Calculated properties

GaAl3As2P2 (space group Pm)
functional: PBEsol
volume: 21.6 Å³/atom

Cr3Si-type Nb₃Al
functional: r2SCAN
volume: 17.4 Å³/atom

hexagonal Mo₃RuSi₄ (space group No. 187)
functional: PET-OMat-S (machine-learned potential)
volume: 14.5 Å³/atom

melilite-type La₂Si₃N₄O₃
functional: MACE-MPA-0 (machine-learned potential)
volume: 13.1 Å³/atom

hexagonal close-packed Ru
functional: PBEsol
volume: 13.3 Å³/atom
observed: volume = 13.55 Å³/atom (diffraction)

TiMoP2 (space group Imm2)
functional: r2SCAN
volume: 14.7 Å³/atom

rhombohedral HfSiC₂ (space group No. 160)
functional: PBEsol
volume: 12.9 Å³/atom

TaP (space group I41md)
functional: r2SCAN
volume: 15.8 Å³/atom

tetragonal TaNbRu₂ (space group No. 123)
functional: PBEsol
volume: 15.5 Å³/atom

monoclinic BiSb₅Se₃Te₆ (space group No. 8)
functional: rVV10
volume: 32.5 Å³/atom

tetragonal Ti₂TaNbRu₈Al₄ (space group No. 139)
functional: PBE
volume: 14.4 Å³/atom

trigonal HfZr₂TaS₈ (space group No. 156)
functional: PBE+D3(BJ)
volume: 20.8 Å³/atom

trigonal Li₃Sc₂AlAs₃I₃ (space group No. 157)
functional: PBE
volume: 25.1 Å³/atom

Al3PAs2 (space group P3m1)
functional: PET-OMat-S (machine-learned potential)
volume: 22.6 Å³/atom

monoclinic Pt₄Au (space group No. 12)
functional: PBE
volume: 16.0 Å³/atom

triclinic Zn₅S₃TeSe (space group No. 1)
functional: PET-OMat-S+D3(BJ) (machine-learned potential)
volume: 21.6 Å³/atom